Computed values

- tetragonal ordered Mg<sub>0.25</sub>Zn<sub>0.75</sub>O [P-4m2], under biaxial strain of +3% in the (001) plane: hybrid DFT (HSE06) calculated band gap 2.85 eV [experiment: Mg0.25Zn0.75O (alloy, wurtzite, P63mc): band gap = 3.8 eV (film, 300 K, optical absorption)]
- triclinic Ge3 S4 Se4 Si1 [P1]: DD-RSH-CAM calculated band gap 3.58 eV
- rhombohedral Ca1 Ni4 O8 [R-3m]: r²SCAN+SOC (remark: doubtful: the gap is so narrow that the bands may be crossed or inverted) calculated band gap 0.08 eV
- tetragonal Ca1 Ni1 Pd1 Si2 [I-4m2]: HSE12s calculated band gap 0.00 eV
- triclinic antimony(III) bromide (SbBr<sub>3</sub>) [P-1], at a pressure of 3 GPa: TPSSh calculated band gap 2.57 eV
- rhombohedral barium metatitanate, under biaxial strain of +1.6% in the (0001) plane: r²SCANh calculated band gap 3.81 eV [experiment: BaTiO3 (perovskite): band gap = 3.2 eV (approximate, undoped)]
- tetragonal Cu2 Pd1 Zn1 [P4/mmm]: DFT-LDA calculated band gap 0.00 eV
- trigonal zinc monosulfide (ZnS) [P3m1], under biaxial strain of -0.5% in the (10-10) plane: mBJ calculated band gap 3.71 eV [experiment: unstrained ZnS (phase not stated): band gap = 3.7 eV (0 K)]
- beta-tellurium(VI) oxide: sX-LDA calculated band gap 2.76 eV [experiment: band gap = 3.25 eV (VF3-type rhombohedral (phase I, beta-TeO3), powder)]
- orthorhombic lead hafnium oxide (PbHfO<sub>3</sub>) [Ima2]: SCAN+rVV10 (remark: doubtful: this method may have relaxed the cell to another structure than the given one) calculated band gap 1.82 eV [experiment: PbHfO3 (perovskite, Pbam): band gap = 3.4 eV (optical measurement)]
- Ba2CaZn3O3S3 [R3], -4.5% biaxial strain in the (0001) plane: hybrid DFT (HSE06) calculated band gap 3.99 eV
- orthorhombic Au1 Sr1 Zn1 [Imma], lattice fixed to that of SrRhZn: DFT (PBEsol) calculated band gap 0.00 eV
- ZnNiP [F-43m]: hybrid DFT (HSE06) calculated band gap 0.00 eV
- hexagonal N2 W1 Zn1 [P6<sub>3</sub>/mmc]: hybrid DFT (HSE06) calculated band gap 0.90 eV
- rhombohedral scandium(III) iodide (ScI<sub>3</sub>) [R-3], +3% biaxial strain in (0001), no Poisson relaxation: HSE06+D3 calculated band gap 3.33 eV
- tetragonal Co4 Ga6 Ni1 Pt1 [I4/mmm], at a pressure of 5 GPa: DFT-LDA calculated band gap 0.00 eV
- tetragonal ordered Ba<sub>0.5</sub>Sr<sub>1.5</sub>Zn [P4mm], ε_[001] = +2%, uniaxial: PBEsol+D3(BJ) calculated band gap 0.00 eV
- triclinic Ba2 Br5 Cl1 In1 Tl1 [P1], lattice fixed to that of Sr<sub>2</sub>TlInBr<sub>5</sub>Cl: DFT (PBEsol) calculated band gap 2.98 eV
- trigonal C1 Sc1 Se1 Y1 [P-3m1]: DFT (r2SCAN) calculated band gap 0.00 eV
- monoclinic Cu1 S3 Sc1 Sn1 [P2<sub>1</sub>/m]: hybrid DFT (HSE06) calculated band gap 1.55 eV
- tetragonal Cd1 Mg1 S1 Se1 [P-4m2]: HISS+SOC calculated band gap 3.06 eV
- orthorhombic Ag2 Ge1 Mg1 S2 Se2 [Fmm2]: hybrid DFT (HSE06) calculated band gap 1.47 eV
- orthorhombic Al2 Ge1 Rb2 Si1 [Amm2]: r²SCANh calculated band gap 0.81 eV
- cubic Ba2 O6 Ru1 Zn1 [Fm-3m], ε_[111] = -2%, uniaxial: PBEsol+DMFT (remark: not the ground state) calculated band gap 0.00 eV
- SrCaSn2Te3S [Pm]: hybrid DFT (HSE06) (remark: doubtful: the cells may differ in a second way, such as a distortion that only some of them made, so their differences needn't come from the stated change) calculated band gap 1.49 eV
- monoclinic At1 S1 Y1 [P2<sub>1</sub>/m]: hybrid DFT (HSE06) calculated band gap 3.44 eV
- hexagonal C2 Mg1 S1 Sc4 [P-6m2]: hybrid DFT (HSE06) calculated band gap 0.00 eV
- Au3Ag4 [Immm], +3.6% uniaxial strain along [010]: HSEsol calculated band gap 0.00 eV
- tetragonal Ga2 N4 Si1 Zn1 [I-42m], lattice fixed to that of ZnGa<sub>2</sub>GeN<sub>4</sub>: GW (G0W0@HSE06) calculated band gap 4.07 eV
- monoclinic Cd2 Pb1 Se1 Sn1 Te3 [Pm]: r²SCAN+rVV10 calculated band gap 0.92 eV
- BaCO3 [R3m], +1% biaxial strain in the (0001) plane: hybrid DFT (HSE06) calculated band gap 6.35 eV
- orthorhombic Cu1 Pt2 W1 [Pmmm]: HISS+SOC calculated band gap 0.00 eV